Simulation summary

cadmium metasilicate (CdSiO3) (space group C2/m)
functional: optB86b-vdW
calculated band gap: 1.8 eV
observed: CdSiO3 (P21/c): band gap = 5.1 eV (powder, 10 K, synchrotron UV-VUV luminescence excitation edge)

CoAgZn2 (space group P4/mmm), biaxially strained by +0.5% in the (001) plane
functional: DFT (PBE)
V/N: 14 Å3/atom